Calculated properties

Within r²SCAN, ZnBeS2 [P-4m2, No. 115] (uniaxial [100] strain of +1%) is found to have a directional harmonic mean hole mass ⟨1/mh*⟩⁻¹ of 0.462 m_0, a total energy per atom referenced to zero strain of 0.638 meV/atom and a stress along the uniaxial loading direction (positive for tension) of 1.255 GPa. Within LDA (VWN), Ge2STe [R3m, No. 160] is found to have a directional harmonic mean hole mass ⟨1/mh*⟩⁻¹ of 0.218 m_0. Ga3P2As [I-4m2, No. 119] was studied in r²SCAN, where its directional harmonic mean hole mass ⟨1/mh*⟩⁻¹ equals 0.194 m_0. HfSiC2 [R3m, No. 160] (uniaxial [0001] strain of -2%) was studied in GGA-PBEsol (remark: doubtful), where its directional harmonic mean hole mass ⟨1/mh*⟩⁻¹ equals 1.286 m_0. Within GGA-PBE, AlGa2N3 [P3m1, No. 156] is found to have a directional harmonic mean hole mass ⟨1/mh*⟩⁻¹ of 0.467 m_0. GaBNP [P3m1, No. 156] (biaxially strained by +2.4% in the (0001) plane) was studied in GGA-PBEsol, where its directional harmonic mean hole mass ⟨1/mh*⟩⁻¹ equals 0.380 m_0, its Voigt–Reuss–Hill shear modulus equals 111.9 GPa, its Young's modulus E in the Hill approximation equals 265.1 GPa, its second-order elastic constant C11 equals 301.4 GPa and its second-order elastic constant C12 equals 50.64 GPa. Within r²SCAN, ZnMgO2 [P3m1, No. 156] (uniaxial [0001] strain of +1.5%) (remark: doubtful) is found to have a directional harmonic mean hole mass ⟨1/mh*⟩⁻¹ of 0.869 m_0. delafossite CuAlO2 [R-3m] (+1.5% uniaxial strain along [11-20], other dimensions held) was studied in GGA-PBEsol (remark: doubtful), where its directional harmonic mean hole mass ⟨1/mh*⟩⁻¹ equals 2.091 m_0. In experiments on unstrained CuAlO2 (delafossite 3R, R-3m), the hole mass is 0.9 m_e (single crystal, in the basal plane, 300 K, ARPES). cubic K3Sb [Fm-3m] was studied in DFT-LDA (remark: doubtful), where its directional harmonic mean hole mass ⟨1/mh*⟩⁻¹ equals 0.918 m_0. CdGeP2 chalcopyrite was studied in GGA-PBE, where its directional harmonic mean hole mass ⟨1/mh*⟩⁻¹ equals 0.157 m_0. Within DFT-LDA, ZnCdTe2 [P3m1, No. 156] (in the unit cell of HgZnTe2) is found to have a directional harmonic mean hole mass ⟨1/mh*⟩⁻¹ of 0.178 m_0. Ba2ZnN2 [I4/mmm] was studied in PBE+SOC, where its directional harmonic mean hole mass ⟨1/mh*⟩⁻¹ equals 0.646 m_0.